DFT results

crystal & symmetry & system & theory & remark & result & measured \\
\hline
ScNiLiAl & Imm2 & - & PBEsol+DMFT & - & largest lasting moment of a d shell in the paramagnet 0.092 μB; largest instantaneous moment of a d shell 1.012 μB; mass enhancement of the quasiparticles 1.102 & - \\
Co2NiCuAl4 & P4/mmm & neutral V_{Ni}, 32-atom simulation cell & GGA-PBEsol & - & density of states within about 0.4 eV of the Fermi level 0.517 states/eV per atom; spin polarisation near the Fermi level -0.77 %; largest spin moment on one atom 0.107 μB & - \\
SrRhGa6 & P4/mmm & neutral V_{Sr}, 32-atom simulation cell & r²SCAN & - & mean outward shift of the defect site's first shell of neighbours -0.041 Å; largest shift of a host atom 0.139 Å & - \\
Sc2Zr2O7(010) & C2/m & film thickness 8.9 Å & rSCAN & doubtful: it includes the strain energy of another functional's geometry & surface energy 1.16 J/m² & - \\
Zr3Co2Cu3(10-10) & P-62m & film thickness 5.7 Å & r²SCAN & - & density of states within about 0.2 eV of the Fermi level 0.827 states/eV per atom & - \\
Cu2ZnSiSe4 & Pmn21 & As substituting for Zn, 1 in 4 & LDA & - & net spin moment of the cell 0.999 μB; largest spin moment on one atom 0.568 μB & - \\
In3Ge & I4/mmm & - & r²SCAN & - & energy of formation 0.17 eV per atom & - \\
kesterite CZTSe & - & - & r²SCAN & - & lattice constant a 5.697 Å; lattice constant c 11.38 Å & a = 5.682 Å (powder XRD) \\
Mn3FeAu8Zn4 & Pm-3m & - & LDA & doubtful: it includes the strain energy of another functional's geometry & energy of formation 0.00 eV per atom & - \\
Ta5WAl2C4 & P-3m1 & neutral Ta_{i}, 48-atom simulation cell & r²SCAN & doubtful: the cells may differ in a second way, such as a distortion that only some of them made, so their differences needn't come from the stated change & density of states within about 0.4 eV of the Fermi level 0.303 states/eV per atom & - \\
Ni3ZnSi2 & P6/mmm & Al substituting for Ni, 1 in 18 & r²SCAN & - & substitution energy 0.71 eV & - \\
HfCu2(10-11) & P6/mmm & film thickness 11.2 Å & HSEsol & - & work function 4.20 eV & - \\